- PbIn<sub>2</sub>BaCl<sub>6</sub> [#146]: HSE06 average electron effective mass 1.28 m_e
- InYSe<sub>3</sub> [#160]: HSE06+D3(BJ) calculated energy gap 1.6 eV
- AuBa<sub>2</sub> [#166], at the lattice parameters of Ba<sub>2</sub>Pt: r2SCAN intrinsic resistivity at 300 K 64 uOhm cm
- Cu<sub>3</sub>NbTi<sub>4</sub> [#123]: r2SCAN (remark: doubtful) volume per atom 15 Å³/atom
- PdSr<sub>2</sub> [#225]: N12 bulk modulus B<sub>0</sub> 27 GPa
- Ti2VC2 [R-3m]: HSE06 volume per atom 11 Å³/atom
- AlB<sub>2</sub> [#191], uniaxial [11-20] strain of -1.2%: HSE06 density of electronic states g(E) within roughly 0.2 eV on either side of the Fermi level 0.107 states/eV per atom, strain energy 1.869 meV/atom, stress along the uniaxial loading direction (positive for tension) -6.440 GPa
- Al<sub>2</sub>InAsP<sub>2</sub> [#156]: HSE06 lowest optical-branch frequency at the BZ center (negative for an imaginary mode) 60.12 1/cm
- AgNbHf [#129]: LDA (remark: doubtful: it includes the strain energy of another functional's geometry) formation energy from the elements -0.1 eV atom⁻¹
- Ca<sub>2</sub>Na<sub>2</sub>PAs [#99]: HSE06 ρ 2.189 g cm⁻³, mean nearest-neighbor separation 2.821 Å, lattice parameter a 5.009 Å, lattice constant c 7.016 Å, average first-shell bond length around the Na site 2.802 Å
- AlNi<sub>2</sub>Nb [#194]: PBEsol formation energy from the elements -0.5 eV atom⁻¹
- LiCu2Si [Fm-3m], at 5 GPa: LDA volume per atom 11 Å³/atom; vs observed: LiCu2Si (Fm-3m) at ambient pressure: volume = 12.04 Å³/atom (diffraction)
- GaPtF<sub>6</sub> [#12]: HSE06 (remark: doubtful: it includes the strain energy of another functional's geometry) formation energy from the elements -1.8 eV atom⁻¹
- Ag<sub>3</sub>Ni<sub>2</sub> [#166]: r²SCAN+rVV10 (remark: doubtful) magnetic moment per atom 0.2 μB per atom
- Al<sub>6</sub>PtGe<sub>2</sub> [#189]: PET-OMAD-S (machine-learned potential) lowest optical-branch frequency at the BZ center (negative for an imaginary mode) 87.22 1/cm
- LuMg<sub>3</sub> [#225]: HSE06 lowest optical-branch frequency at the BZ center (negative for an imaginary mode) 154.3 1/cm
- Au<sub>2</sub>Cs<sub>3</sub>I [#123]: PBEsol elastic stiffness constant C<sub>13</sub> 9.14 GPa, elastic stiffness constant C<sub>33</sub> 21.59 GPa, elastic stiffness constant C<sub>44</sub> 8.84 GPa, ν<sub>VRH</sub> 0.252, longitudinal wave velocity of the polycrystalline aggregate 1.965 km s⁻¹, transverse wave speed c<sub>T</sub> in a polycrystalline solid 1.131 km s⁻¹
- CaLuRh2 [P4/mmm]: PBEsol (remark: doubtful) density of electronic states g(E) within roughly 0.2 eV on either side of the Fermi level 0.384 states/eV per atom, average Fermi velocity 6.473 10⁵ m/s
- RuIrGe [#189]: HSE06 calculated energy gap 0.0 eV
- Ga<sub>2</sub>Co<sub>3</sub>Ge [#65]: LDA density of electronic states g(E) within roughly 0.2 eV on either side of the Fermi level 0.512 states/eV per atom, spin polarization around the Fermi energy 31.14 %, highest spin magnetic moment among all atomic sites 0.500 Bohr magnetons
- SrCu5 [F-43m]: r²SCAN+SOC density of electronic states g(E) within roughly 0.2 eV on either side of the Fermi level 0.559 states/eV per atom
- MgCaAsI [#166]: rVV10 formation energy from the elements -1.3 eV atom⁻¹
- HgPd2Cu3 [P-3m1]: vdW-DF-cx density of electronic states g(E) within roughly 0.4 eV on either side of the Fermi level 0.355 states/eV per atom
- Ga<sub>3</sub>InP<sub>3</sub>Sb [#160], -0.5% biaxial strain parallel to (0001): r2SCAN volume per atom 23 Å³/atom